Calculated properties

## alpha-quartz SiO2 (#152), -2% (0001) biaxial strain
non-SCC DFTB (tight binding) results
remark: without LO-TO splitting
highest-frequency Γ mode without LO–TO splitting: 1170 1/cm
experimental value: unstrained SiO2 (P3221): highest zone-centre phonon = 1157 cm⁻¹ (1.5 K, infrared reflectivity fit)

## Cd3HgS2Se2 (Pmm2)
GGA-PBEsol results
remark: without LO-TO splitting
highest-frequency Γ mode without LO–TO splitting: 270 1/cm

## FeIrMn2 (#225)
SevenNet-0 (machine-learned potential) results
remark: without LO-TO splitting
highest-frequency Γ mode without LO–TO splitting: 206 1/cm

## GaAlNAs (#156), +1% (0001) biaxial strain
GGA-PBEsol results
remark: without LO-TO splitting
highest-frequency Γ mode without LO–TO splitting: 657 1/cm

## AlBO3 (#167), at the lattice parameters of CrBO3
PET-OMat-S (machine-learned potential) results
remark: without LO-TO splitting
highest-frequency Γ mode without LO–TO splitting: 1138 1/cm

## BaCaSn2O6 (#123)
LDA results
remark: without LO-TO splitting
highest-frequency Γ mode without LO–TO splitting: 820 1/cm

## PtSiCSn (#156)
MACE-MPA-0 (machine-learned potential) results
remark: without LO-TO splitting
highest-frequency Γ mode without LO–TO splitting: 686 1/cm

## NbSeTe (P63mc)
PBE+D3(BJ) results
remark: without LO-TO splitting
highest-frequency Γ mode without LO–TO splitting: 282 1/cm

## ZrCo2 (#227)
PET-OMat-S (machine-learned potential) results
remark: without LO-TO splitting
highest-frequency Γ mode without LO–TO splitting: 299 1/cm

## InAlO3 (#12)
SevenNet-0+D3(BJ) (machine-learned potential) results
remark: without LO-TO splitting
highest-frequency Γ mode without LO–TO splitting: 760 1/cm

## Mg5ZnO6 (#157), at a pressure of 15 GPa
GGA-PBEsol results
remark: without LO-TO splitting
highest-frequency Γ mode without LO–TO splitting: 631 1/cm

## Hf2Zr2N3 (#160)
MACE-MPA-0 (machine-learned potential) results
remark: without LO-TO splitting
highest-frequency Γ mode without LO–TO splitting: 532 1/cm

## Hf2ZrS6 (C2/m), -4.5% biaxial strain in the (001) plane
r²SCAN+D3(BJ)-ATM results
remark: without LO-TO splitting
highest-frequency Γ mode without LO–TO splitting: 353 1/cm

## ScCu2GaO4 (#164), +1.6% [0001] uniaxial strain
GGA-PBEsol results
remark: without LO-TO splitting
highest-frequency Γ mode without LO–TO splitting: 717 1/cm

## rocksalt LuBi, +0.8% [111] uniaxial strain
r²SCAN results
remark: without LO-TO splitting
highest-frequency Γ mode without LO–TO splitting: 114 1/cm

## Pb3ZrTi2O9 (#35)
MACE-MPA-0 (machine-learned potential) results
remark: without LO-TO splitting
highest-frequency Γ mode without LO–TO splitting: 765 1/cm

## CdSnO2 (#99), at a pressure of 3 GPa
CHGNet 0.3.0+D3(BJ) (machine-learned potential) results
remark: doubtful: it relaxed to a cell whose proportions differ from the given one's by over 8%; without LO-TO splitting
highest-frequency Γ mode without LO–TO splitting: 384 1/cm

## alpha-Ti (#194), -0.8% (0001) biaxial strain
GGA-PBE results
remark: without LO-TO splitting
highest-frequency Γ mode without LO–TO splitting: 178 1/cm

## CaCdZnSe3 (#156)
MACE-MPA-0 (machine-learned potential) results
remark: without LO-TO splitting
highest-frequency Γ mode without LO–TO splitting: 233 1/cm

## rocksalt TlBr, +2.4% [001] uniaxial strain, lateral dimensions fixed
GGA-PBEsol results
remark: without LO-TO splitting
highest-frequency Γ mode without LO–TO splitting: 59 1/cm
experimental value: unstrained TlBr (Pm-3m): zone-centre TO phonon = 43 cm⁻¹ (infrared reflectivity oscillator fit)

## LuYO3 (#156)
GGA-PBE results
remark: without LO-TO splitting
highest-frequency Γ mode without LO–TO splitting: 503 1/cm

## Pt2CoNi (#10)
EAM (force field) results
remark: without LO-TO splitting
highest-frequency Γ mode without LO–TO splitting: 254 1/cm

## BiTeI, two-dimensional structure, +1% in-plane biaxial strain
r²SCAN results
remark: without LO-TO splitting
highest-frequency Γ mode without LO–TO splitting: 151 1/cm

## BN (#42)
GFN1-xTB (tight binding) results
remark: without LO-TO splitting
highest-frequency Γ mode without LO–TO splitting: 1255 1/cm
experimental value: BN (hexagonal, AA' stacking, P63/mmc): highest zone-centre phonon = 1367 cm⁻¹ (infrared spectroscopy)